DFT results

crystal, space group, case, experiment, method, remark, result
CdMn₃Se₂Te₂, R3m, at p = 2 GPa, -, GGA-PBEsol, not the ground state, mean atomic volume 26.9 A^3/atom
Cu₆Sn, R3̄m, (101̄0) plane strained biaxially by +0.75%, -, r²SCAN, -, calculated VBM–CBM gap 0.00 eV
NaLiZrF₆, P312, in the NaLiTiF₆ lattice, -, r²SCAN, doubtful, direction-averaged hole mass m_h (harmonic mean) 2.173 m₀
MoTe2, P63mc, -, "MoTe2 (P21/m): formation enthalpy -84 kJ/mol (powder, 298.15 K, quoted from O'Hare and Hope)", r2SCAN+rVV10, -, ΔH_f -0.12 eV atom⁻¹